Computed values

PBEsol run on ScAsO3 (space group R3m), Sn substituting for As, 1 in 7 (remark: doubtful: two programs disagree under PBEsol) finished: maximum site-projected spin moment = 0.361 Bohr magnetons
PBEsol run on TbHO2 (space group P21/m) finished: maximum site-projected spin moment = 5.818 Bohr magnetons; vs experimental value: ordered moment = 8.02 μB (for Tb, 4.2 K, neutron powder diffraction)
HSE03 run on (0 1 0) PbCl2-type EuCl2 surface, 4.4 Å film finished: maximum site-projected spin moment = 6.931 Bohr magnetons
r2SCAN+D3(BJ) run on V2OF4 (space group P-1) finished: maximum site-projected spin moment = 1.597 Bohr magnetons
r2SCAN run on (0 0 1) As1 Cr1 Te1 surface (space group P213), 9.4 Å film finished: maximum site-projected spin moment = 3.305 Bohr magnetons
r2SCAN run on (0 0 1) Mo1 O3 Y1 surface (space group Pnma), 10.4 Å film (remark: not the ground state; doubtful: two programs disagree under PBEsol) finished: maximum site-projected spin moment = 1.870 Bohr magnetons
PBEsol+U run on Cr4 Mn1 S8 Zn1 (space group F-43m) finished: maximum site-projected spin moment = 4.457 Bohr magnetons
HSE06 run on Fe6Co4PdNi (space group P2/m) finished: maximum site-projected spin moment = 3.399 Bohr magnetons
r2SCAN run on Ag1 Br6 Fr2 Mo1 (space group Fm-3m) finished: maximum site-projected spin moment = 2.532 Bohr magnetons
PBEsol run on LaTaO4 (space group Cmc21), Pd substituting for Ta, 12.5% Pd (remark: doubtful: the cells may be in different spin or electronic states, so their differences needn't come from the stated change) finished: maximum site-projected spin moment = 0.320 Bohr magnetons
LDA run on C2 N2 Ni1 S2 (space group C2/m) finished: maximum site-projected spin moment = 1.238 Bohr magnetons; vs experimental value: ordered moment = 1.75 μB (for Ni, 1.5 K, neutron powder diffraction)
r2SCAN run on Mg1 Mn1 Se2 (space group P-4m2) finished: maximum site-projected spin moment = 4.343 Bohr magnetons
rVV10 run on Ca2MnBr6 (space group C2/m), sheet, 2 layers finished: maximum site-projected spin moment = 4.529 Bohr magnetons
r2SCAN run on Gd4 Nb4 O15 P1 (space group P1) finished: maximum site-projected spin moment = 6.784 Bohr magnetons
PBEsol run on (1 0 0) F5 K2 Ti1 surface (space group Immm), 6.0 Å film finished: maximum site-projected spin moment = 0.798 Bohr magnetons
r2SCAN+D3(BJ)-ATM run on monoclinic La2SiO5, substitutional hafnium impurity at the lanthanum site (Hf_La) (7-fold site), 1 in 8 (remark: doubtful: the result may have an error that comes from the set-up or the analysis) finished: maximum site-projected spin moment = 0.071 Bohr magnetons
HSE06+D3(BJ) run on VMoSe3Te (space group Imm2) finished: maximum site-projected spin moment = 1.313 Bohr magnetons
LDA run on Co4 Ta1 Zr1 (space group F-43m) (remark: doubtful: the smearing may have much effect on the result) finished: maximum site-projected spin moment = 0.000 Bohr magnetons
r2SCAN run on Mn2 O6 Sb1 V1 (space group P21/c) (remark: not the ground state) finished: maximum site-projected spin moment = 4.347 Bohr magnetons
HSE06 run on Cr1 F6 In1 Sn1 (space group P3), freestanding sheet, 1 layer finished: maximum site-projected spin moment = 2.875 Bohr magnetons
PBEsol run on cotunnite HfO2 (space group Pnma), substitutional rhenium impurity at the hafnium site (Re_Hf), 1 in 8 (remark: doubtful: differences from other cells or methods may come from unequal k-meshes, smearings or other settings) finished: maximum site-projected spin moment = 1.561 Bohr magnetons
r2SCAN run on Al1 Ba2 O6 Ru1 (space group R-3m), neutral barium vacancy defect (Vac_Ba) (site 1 of 2), 40-atom cell (remark: not the ground state) finished: maximum site-projected spin moment = 1.599 Bohr magnetons
r2SCAN+SOC run on (11-20) Pr1 Te2 Tl1 surface (space group R-3m), 4.5 Å film finished: maximum site-projected spin moment = 1.953 Bohr magnetons, highest atom-resolved orbital moment mL in absolute value = 0.421 Bohr magnetons
PBEsol run on Ba1 Cu3 O4 (space group Cmmm), substitutional titanium impurity at the copper site (Ti_Cu) (site 1 of 2), 1 in 12 (remark: doubtful) finished: maximum site-projected spin moment = 0.460 Bohr magnetons
PBEsol+SOC run on (1 1 0) half-Heusler GdPdBi surface, 4.7 Å film finished: maximum site-projected spin moment = 6.717 Bohr magnetons, highest atom-resolved orbital moment mL in absolute value = 0.161 Bohr magnetons
PBEsol run on Ba6 Ni5 O15 (space group R32) finished: maximum site-projected spin moment = 1.482 Bohr magnetons
HSE06 run on Mn1 N1 (space group I4/mmm) finished: maximum site-projected spin moment = 3.735 Bohr magnetons; vs experimental value: Mn1 N1 (θ, tetragonally distorted rocksalt, I4/mmm): ordered moment = 3.3 μB (for Mn, 298 K, neutron powder diffraction)
r2SCAN run on Ba2 O5 V2 (space group P4/mmm), neutral barium vacancy defect (Va_Ba) (12-fold site), 36-atom cell (remark: doubtful) finished: maximum site-projected spin moment = 1.272 Bohr magnetons
HISS run on (1 0 0) Co1 Na2 O4 Sr1 surface (space group I-4), 8.5 Å film finished: maximum site-projected spin moment = 2.333 Bohr magnetons
PBEsol run on Cu1 O6 V2 (space group P-1) finished: maximum site-projected spin moment = 0.543 Bohr magnetons; vs experimental value: ordered moment = 0.72 μB (for Cu, assuming one of two possible magnetic structures, extrapolated to 0 K, by neutron diffraction, on a powder)
r2SCAN+rVV10 run on Na3FeF6 (space group P21/c) finished: maximum site-projected spin moment = 4.167 Bohr magnetons
HLE16 run on orthorhombic CuGeO3 (remark: not the ground state) finished: maximum site-projected spin moment = 0.015 Bohr magnetons